DFT results

- Mo4Co3 (R3), external pressure of 10 GPa: GGA-PBE lattice parameter a 6.962 Å, cell length c 6.520 Å, D_calc 10.20 g cm⁻³, mean nearest-neighbour (NN) spacing 2.514 Å, average distance from the Mo site to its 12 nearest neighbors 2.662 Å
- LuZn3PAs2 (P-6m2): rev-vdW-DF2 calculated lowest direct bandgap 0.536 eV
- ordered In0.5Ga0.5 (R-3m): DFT-LDA (remark: doubtful) near-Fermi-level density of states (DOS, window half-width ≈ 0.2 eV) 0.355 states/eV per atom, average electron speed at the Fermi level 14.28 10⁵ m/s
- PbGePBr (Pmn21), under biaxial strain of +2% in the (010) plane, other dimensions fixed: rev-vdW-DF2 mean nearest-neighbour (NN) spacing 2.658 Å, shortest center-to-vertex distance in the P coordination polyhedron 2.399 Å, longest P bond length in the first coordination shell 2.479 Å
- LiAlF4 (P-43m): rSCAN volume per atom 11.4 Å³/atom
- TiAl3 (Imm2): GGA-PBE volume per atom 16.2 Å³/atom
- half-Heusler TmNiSb: r²SCAN magnetic moment 0.62 μ_B/atom
- AlP (F-43m), using the AlAs cell parameters: optB86b-vdW ν_H 0.160, v_L (polycrystal) 7.210 km/s, polycrystalline transverse sound velocity 4.587 km/s, Debye temperature from elastic wave velocities 526.0 K; vs experiment: unstrained AlP (F-43m): Debye temperature 687 K (300 K)
- LiAgTaNbO6 (R3), under uniaxial strain of +2% in the [1-100] direction: r²SCAN (remark: doubtful) hole conductivity effective mass (directional harmonic mean) 1.823 mₑ
- GaSb: GGA-PBEsol (remark: doubtful) D_calc 5.573 g cm⁻³; vs experiment: density 5.613 g/cm³ (cubic, 298 K)
- NiIBr, 2D sheet, +4% in-plane biaxial strain: GGA-PBE magnetic moment 0.67 μ_B/atom
- In2Ga2P3As (Pmm2): HSE06@PBE calculated lowest direct bandgap 1.309 eV
- ordered Zr0.5Ti0.5N (P4/mmm): GGA-PBE volume per atom 11.1 Å³/atom
- BaSrHfTiO6 (Cm), -1% uniaxial strain along [001]: GGA-PBE (remark: doubtful) hole conductivity effective mass (directional harmonic mean) 1.260 mₑ
- rutile-type MgH2, external pressure of 4 GPa: r²SCAN calculated lowest direct bandgap 5.430 eV
- MnZnO2 (P1): GGA-PBE volume per atom 12.7 Å³/atom
- B2 ZrCu: rVV10 volume per atom 17.7 Å³/atom
- ordered Cd0.5Zn0.5Te (P-4m2): PET-MAD-S 1.6 (machine-learned potential) volume per atom 31.7 Å³/atom
- BaSrTi2O6 (Pmm2), +0.75% uniaxial strain along [100]: vdW-DF-cx calculated VBM–CBM gap 1.81 eV; vs experiment: Ba0.5Sr0.5TiO3 (alloy, Pm-3m): optical gap 3.2 eV (film, spin-coated at 8000 rpm on Si, annealed at 850 C, Tauc plot from reflectance)
- SiO2 (P6422), +0.5% uniaxial strain along [11-20]: GGA-PBEsol volume per atom 13.9 Å³/atom; vs experiment: unstrained SiO2 (P6222): volume 13.23 Å³/atom (diffraction)
- hcp Ni: GGA-PBE magnetic moment 0.65 μ_B/atom; vs experiment: Ni (Fm-3m): saturation moment per atom 0.6 μB (bulk)
- HfSeS (P-3m1): PBE+D3(BJ) lowest optical-branch frequency at the BZ center (negative for an imaginary mode) 17.14 cm⁻¹
- HfAg3 (Pm-3m): DFT-LDA near-Fermi-level density of states (DOS, window half-width ≈ 0.2 eV) 1.179 states/eV per atom, average electron speed at the Fermi level 3.221 10⁵ m/s, G_H 22.26 GPa, Young's modulus (Voigt–Reuss–Hill average) 63.35 GPa, single-crystal elastic constant C11 148.5 GPa, single-crystal elastic constant C12 130.9 GPa
- Zn2HfSnO6 (P21/c): GGA-PBEsol hole conductivity effective mass (directional harmonic mean) 1.417 mₑ
- beta-Si3N4 (P63/m), started as P63/m: HSE calculated VBM–CBM gap 5.70 eV; vs experiment: Si3N4 (amorphous): band gap 5.0 eV (298 K)
- La2TiAl3O9 (Cmmm): MACE-MPA-0 (machine-learned potential) lowest optical-branch frequency at the BZ center (negative for an imaginary mode) -227.0 cm⁻¹
- Li16Sb2N8O (R-3): GGA-PBE volume per atom 9.9 Å³/atom
- ordered In0.5Ga0.5Te, 2D sheet: PBE+D3(BJ) (remark: doubtful) ionization energy 5.35 eV
- YScIn2N4 (Pmm2), under uniaxial strain of +1.6% in the [100] direction: GGA-PBE strain energy per atom 2.774 meV/atom, uniaxial tensile stress (negative in compression) 4.356 GPa
- Si5C (I-4m2): DFT-LDA calculated VBM–CBM gap 0.00 eV
- ordered NaTa0.5Nb0.5O3 (R3): GGA-PBE incompressibility 113 GPa
- BaSrPI (R3m): PET-OMAD-S (machine-learned potential) (remark: without LO-TO splitting) highest phonon wavenumber at q = 0 (without LO–TO splitting) 211 cm⁻¹